When Ru3OsAl8 (Immm, #71) is calculated with PET-OMAD-S (machine-learned potential), the Hill-averaged shear modulus G_H is 110.9 GPa, the VRH Young's modulus is 273.7 GPa, the highest zone-center phonon frequency of the computed cell is 433.8 cm-1, the E_mix (ref. OsAl2 and RuAl2, both I4/mmm) is 0.331 meV per atom, the Poisson's ratio (Voigt–Reuss–Hill average) is 0.234 and the longitudinal wave velocity of the polycrystalline aggregate is 6.674 km s⁻¹.
When CuAu-ordered InGaP2 (P-4m2) (-1.5% biaxial strain in the (001) plane) is calculated with DFT (PBEsol), the unit-cell edge length a is 3.926 Å, the c lattice constant is 5.767 Å, the D_calc is 4.604 g/cm3, the average nearest-neighbor distance is 2.402 Å, the minimum first-shell coordination distance d_min of Ga is 2.366 Å and the longest Ga bond length in the first coordination shell is 2.366 Å.
When Ga2AlP2Sb (I-4m2) is calculated with DFT (PBEsol), the orientationally averaged effective hole mass (harmonic average) is 0.163 m0, the Hill-averaged shear modulus G_H is 40.98 GPa, the VRH Young's modulus is 103.4 GPa, the elastic constant C11 is 138.2 GPa and the elastic constant C12 is 27.93 GPa.
When antifluorite dilithium telluride is calculated with HSE06@PBE, the calculated minimum vertical band gap is 4.024 eV.
We ran DFT (PBEsol) on cubic lutetium dihydride ((001)-plane biaxial strain: +2.25%) and found that its minimum optical phonon frequency ω_min at the Γ point (imaginary modes negative) is 961.7 cm-1, its e-ph resistivity at 300 K (I ∥ ab) is 12.23 micro-ohm cm, its ρ_ph(300 K) along c is 12.95 micro-ohm cm, its EPC constant λ is 0.278 and its conduction-electron mean free path at 300 K is 11.30 nm. In experiments on unstrained LuH2 (cubic fluorite, Fm-3m), the resistivity is 9.3 μΩ cm (295 K, four-probe resistivity).
We ran DFT (r2SCAN) on alpha-Ta2C (P-3m1) (at 3 GPa) and found that its density of states within about 0.2 eV of the Fermi energy is 0.217 states/eV per atom, its avg. Fermi velocity v_F is 5.012 10⁵ m/s, its orientationally averaged unscreened plasma frequency is 3.845 eV, its in-plane Drude plasma frequency is 3.703 eV, its orientation-averaged ρλ product is 22.20 10⁻¹⁶ Ω m² and its basal-plane ρλ is 23.81 10⁻¹⁶ Ω m².
We ran DFT (r2SCAN) on CaLi (Pm-3m, #221) and found that its volume is 32 Å3/atom.
When Hf2TiC3 (P-3m1, #164) (constrained to the Ta2TiC3 lattice) is calculated with DFT (PBE), the density of states within about 0.2 eV of the Fermi energy is 0.141 states/eV per atom.
When KYO2 (R-3m) is calculated with DFT (PBEsol), the orientationally averaged effective hole mass (harmonic average) is 1.029 m0, the Hill-averaged shear modulus G_H is 54.04 GPa, the VRH Young's modulus is 134.6 GPa, the elastic constant C11 is 203.0 GPa and the elastic constant C12 is 56.26 GPa.
We ran PET-OMAD-S (machine-learned potential) on SrCd2Si2 (P-3m1, #164) and found that its volume is 24 Å3/atom.
We ran DFT (PBEsol) on antifluorite dipotassium monosulfide and found that its Hill-averaged shear modulus G_H is 10.02 GPa, its VRH Young's modulus is 25.77 GPa, its elastic constant C11 is 36.00 GPa, its elastic constant C12 is 12.02 GPa and its elastic constant C44 is 8.89 GPa.
We ran DFT (PBE) on ScInN2 (R-3m) and found that its volume is 12 Å3/atom.
When half-Heusler titanium nickel stannide (P = 5 GPa) is calculated with DFT (r2SCAN), the calculated minimum vertical band gap is 1.410 eV.
When delta′-niobium(III) nitride (P63/mmc, #194) (P = 12 GPa) is calculated with DFT (PBEsol), the intrinsic resistivity at 300 K is 13 micro-ohm cm. In experiments on NbN (cubic, Fm-3m) at ambient pressure, the resistivity is 58 μΩ cm.
We ran HSE06@PBE on GaAlN2 (P4/mmm, #123) (ε_[001] = -1%, uniaxial) and found that its calculated band gap E_g is 2.4 eV.
When BiIn2 (Fm-3m, #225) (constrained to the AuIn2 lattice) is calculated with DFT (PBEsol) (remark: doubtful), the density of states within about 0.2 eV of the Fermi energy is 0.549 states/eV per atom.
We ran optB88-vdW on AgIn3 (P-6m2, #187) and found that its density of states within about 0.2 eV of the Fermi energy is 0.411 states/eV per atom.
We ran PET-OMat-S (machine-learned potential) on zinc-blende InP (F-43m) and found that its volume is 26 Å3/atom. In experiments on it, the volume is 25.03 Å³/atom (diffraction).
When ruthenia (P42/mnm, #136) (ε_[110] = +0.75%, uniaxial) is calculated with DFT (PBEsol), the intrinsic resistivity at 300 K is 43 micro-ohm cm. When unstrained RuO2 (rutile, P42/mnm) is measured, the resistivity is 35.2 μΩ cm (300 K).
We ran DFT (PBE) on PtS (P42/mmc) (-1.5% uniaxial strain along [001]) (remark: doubtful) and found that its orientationally averaged effective hole mass (harmonic average) is 0.439 m0.
When Ta3InC (Pm-3m) is calculated with DFT (LDA) (remark: without LO-TO splitting), the top zone-centre optical mode is 671 cm-1.
We ran DFT (r2SCAN) on NbVCN (P3m1) and found that its minimum optical phonon frequency ω_min at the Γ point (imaginary modes negative) is 204.4 cm-1, its e-ph resistivity at 300 K (I ∥ ab) is 25.50 micro-ohm cm, its ρ_ph(300 K) along c is 100.5 micro-ohm cm, its EPC constant λ is 0.535 and its conduction-electron mean free path at 300 K is 3.192 nm.
We ran DFT (PBEsol) on fcc palladium ((001)-plane biaxial strain: -3%) and found that its basal-plane ρλ is 3.846 10⁻¹⁶ Ω m², its product of resistivity and electron mean free path along the c direction is 4.085 10⁻¹⁶ Ω m², its ΔE vs. the undeformed cell is 15.09 meV per atom and its mean in-plane normal stress in the tension-positive convention is -5.842 GPa.
When cubic dilithium sulfide is calculated with HSE06@PBE, the calculated band gap E_g is 4.3 eV.